Computed values

compound, symmetry, case, experiment, method, calculated electronic band gap [eV]
ZrSiC2, P3m1, -, -, HSE06@PBE, 1.90
Zr3TiO8, "Pmmm, orthorhombic", -, -, DFT-LDA, 1.68
Cu6SeS5, "Cm, monoclinic", -1.6% biaxial strain in the (010) plane, -, GGA-PBEsol, 0.00
MgCd3Zn2S6, "P3m1, trigonal", +0.75% uniaxial strain along [1-100], -, HSE06@PBE, 2.25
LiInO2, "P-6m2, hexagonal", "at 4 GPa, started as P3m1", "LiInO2 (I41/amd): optical gap 4.0 eV (from a Tauc plot, at an unstated temperature, by diffuse reflectance, on a powder)", GGA-PBE, 0.62
Cu2Au2TeSe, "Amm2, orthorhombic", -, -, GGA-PBE, 0.00
LuAlO3, I4/mcm, -, -, rSCAN, 4.57
TiSi4C5, "R3m, rhombohedral", at 4 GPa, -, r2SCANh, 1.87